Computed values

According to DFT (PBEsol), SnIn2Ag2 (space group Cm, No. 8) (under biaxial strain of +1% in the (100) plane) has a lattice constant a of 9.788 Å, a lattice constant b of 4.332 Å, a lattice constant c of 6.827 Å, a density of 8.759 g/cm³, a mean distance to the nearest neighbour of 2.987 Å and a shortest distance from In to its first shell of neighbours of 2.952 Å.
According to DFT (PBE), YBiGa2O6 (space group R3) has a formation energy of -2.07 eV per atom.
At the DFT (PBE) level, Ca4PBiO (space group I4mm, No. 107) (keeping the Ca4AsBiO lattice) shows a theoretical band gap of 1.10 eV.
At the DFT (PBE) level, ordered Sn0.5Ge0.5O2 (space group P2_1/c, No. 14) (under biaxial strain of +3% in the (001) plane) shows a longest distance from Sn to its first shell of neighbours of 2.124 Å and a strain normal to the (001) plane of -1.928 %.
At the DFT-LDA level, α-Fe shows a bulk modulus of 260 GPa. Experiment gives it a bulk modulus of 168.3 GPa (300 K).
At the PET-OMat-S (machine-learned potential) level, body-centered tetragonal ZnO shows a volume of 13.0 Å³ per atom. In the lab, ZnO (P63mc) shows a volume of 11.90 Å³/atom (293 K, diffraction).
At the DFT (PBEsol) level, Rb2MgZnF6 (space group P4/mmm) (-0.75% biaxial strain in the (001) plane) shows a theoretical smallest direct gap of 5.892 eV.
At the PBE+D3(BJ) level, MoNbSe3Te (space group P3m1, No. 156) (+1.6% (0001) biaxial strain, out-of-plane dimension fixed) shows a mean distance to the nearest neighbour of 2.607 Å, a shortest distance from Te to its first shell of neighbours of 2.786 Å and a longest distance from Te to its first shell of neighbours of 2.786 Å.
According to DFT-LDA, an ultrathin sheet of Sn3Se5S has an ionization potential of 6.38 eV.
At the DFT-LDA level, TaWSeTe3 (space group P3m1, No. 156) shows a density of states within about 0.2 eV of the Fermi level of 0.626 states/eV per atom.
According to PW91, PtNiGe (space group I-4m2) has a density of states within about 0.2 eV of the Fermi level of 0.328 states/eV per atom and a mean Fermi velocity of 8.199 10⁵ m/s.
At the r2SCAN meta-GGA level, PdFeMn6 (space group Pm-3, No. 200) (remark: not the ground state; doubtful) shows a volume of 15.2 Å³ per atom.